Q: What does MS-PBEl give for AgAuMn (space group I4mm)?
A: The electronic density of states near the Fermi level (within about 0.2 eV) is 0.351 states/eV per atom, the Fermi velocity averaged over the Fermi surface is 7.818 10⁵ m/s, the spin polarization ratio near the Fermi energy is -19.82 % and the maximum spin magnetic moment on a single atom is 4.098 μ_B.

Task: estimate the BEEF-vdW result for Co4ZnAl5 (space group P4/mmm) (remark: doubtful: it includes the strain energy of another functional's geometry).
Answer: formation energy from the elements -0.45 eV/atom

Q: What does PBEsol give for B substituting for C (site 1 of 2) in β-Nb2C (space group P-31m) (4.17% B)?
A: The electronic density of states near the Fermi level (within about 0.4 eV) is 0.505 states/eV per atom.

Q: What does HISS give for V substituting for Te in Ag2TeSe4 (space group Pbam) (1 in 4)?
A: The total magnetization of the cell is 1.039 μ_B and the maximum spin magnetic moment on a single atom is 1.932 μ_B.

Q: What does EV93 give for a (10-10) film of W₆Ta (about 10 Å thick ({541} on the underlying cubic axes))?
A: The work function φ is 4.03 eV.

Task: estimate the HSE06 result for La2Fe2P2N (space group C2/m) (remark: doubtful: it includes the strain energy of another functional's geometry).
Answer: formation energy from the elements -0.66 eV/atom

Q: What does HSE06 give for the (110) surface plane of zinc-blende BeO (8.1 Å film)?
A: The computed Eg is 7.35 eV.
As measured, bulk BeO (wurtzite, P63mc) has a band gap of 10.6 eV.

Q: What does r2SCAN+D3(BJ) give for PdPtTe₃Se (space group P3m1)?
A: The electronic density of states near the Fermi level (within about 0.2 eV) is 0.468 states/eV per atom.

Q: What does HISS give for PbCuEr (space group P6₃mc)?
A: The magnetic moment per atom is 1.01 μB per atom.

Q: What does HSE06 give for O-site F in CuO (space group P4₂/mmc) (5% F)?
A: The electronic density of states near the Fermi level (within about 0.4 eV) is 0.384 states/eV per atom.

Q: What does r2SCAN give for Hf2CrIr (space group P4/mmm)?
A: The volume is 17.0 Å^3/atom.

Task: estimate the PET-MAD-S 1.6 (machine-learned potential) result for a neutral Tl-site vacancy (site 1 of 2) in BiTl₂ScS₄ (space group P2/m) (32-atom cell, from the pure elements).
Answer: E_f 0.94 eV